DFT results

cubic BiPtSe [P2_13, No. 198] / DFT (PBEsol) / electron-phonon resistivity at 300 K: 43.1 uOhm cm
tetragonal Zr4NbC5 [I4/mmm, No. 139] / r2SCAN meta-GGA / electron-phonon resistivity at 300 K: 26.7 uOhm cm
mitrofanovite Pt3Te4 [R-3m, No. 166] / r2SCAN meta-GGA / electron-phonon resistivity at 300 K: 18.9 uOhm cm; vs expt.: resistivity 26 μΩ cm (trigonal layered mitrofanovite, single crystal, in the basal plane, 295 K, four-point probe)
orthorhombic Hf3Cu4Ga4 [Immm, No. 71] / r2SCAN meta-GGA / electron-phonon resistivity at 300 K: 27.4 uOhm cm
trigonal Y2MgAg3 [P-3m1, No. 164] / DFT (PBEsol) / electron-phonon resistivity at 300 K: 68.0 uOhm cm
WC-type MoC / DFT (PBEsol) / electron-phonon resistivity at 300 K: 7.6 uOhm cm; vs expt.: MoC (hexagonal): resistivity 50 μΩ cm
La3Os [Pnma] / r2SCAN meta-GGA / electron-phonon resistivity at 300 K: 554.9 uOhm cm
cubic YTh3 [Pm-3m, No. 221] / DFT (PBEsol) / electron-phonon resistivity at 300 K: 32.8 uOhm cm
monoclinic Hf2Zr2C3 [C2/c, No. 15] / r2SCAN meta-GGA / electron-phonon resistivity at 300 K: 22.3 uOhm cm
trigonal ScTi2N3 [P-3m1, No. 164] / r2SCAN meta-GGA / electron-phonon resistivity at 300 K: 27.3 uOhm cm
orthorhombic TaNb2B4 [Immm, No. 71] / r2SCAN meta-GGA / electron-phonon resistivity at 300 K: 9.9 uOhm cm
tetragonal Ni2N [P4/mmm, No. 123] / DFT (PBEsol) / electron-phonon resistivity at 300 K: 43.3 uOhm cm
rhombohedral Zr2Ta2C3 [R-3m, No. 166] / r2SCAN meta-GGA / electron-phonon resistivity at 300 K: 19.0 uOhm cm
orthorhombic TiSn2 [Fddd, No. 70] / r2SCAN meta-GGA / electron-phonon resistivity at 300 K: 70.3 uOhm cm
rhombohedral Zr3TaC3N [R3m, No. 160] / r2SCAN meta-GGA / electron-phonon resistivity at 300 K: 25.4 uOhm cm
tetragonal CsPb12 [I4/mmm, No. 139] / r2SCAN meta-GGA / electron-phonon resistivity at 300 K: 110.2 uOhm cm